Calculations on Ca2FeMoO6 [Fm-3m, no. 225] with DFT (PBEsol) yield an electronic density of states near the Fermi level (within about 0.2 eV) of 0.198 states/eV per atom, a spin polarisation in the vicinity of the Fermi level of -58.26 % and a maximum site-projected spin moment of 3.679 μB. In the lab, Ca2FeMoO6 (P21/c) shows an ordered moment of 4 μB (for Fe, neutron diffraction).

With HSE03, we obtain for orthorhombic MoO3Sr (biaxial ε_∥ = +0.8%, (001) plane) a calculated band gap of 0.00 eV.

With LDA+U, we obtain for F5FeRb2 [P4/mmm, no. 123] (+1.5% [001] uniaxial strain) a net spin moment of 0.00 μ_B/atom.

With SevenNet-l3i5 (machine-learned potential), we obtain for As3Hf2Mg2Pt4Sb [C2, no. 5] (biaxial ε_∥ = -0.8%, (001) plane) a strain energy E_s of 1.129 meV atom⁻¹ and a direction-averaged in-plane stress σ_ip (positive for tension) of -1.115 GPa.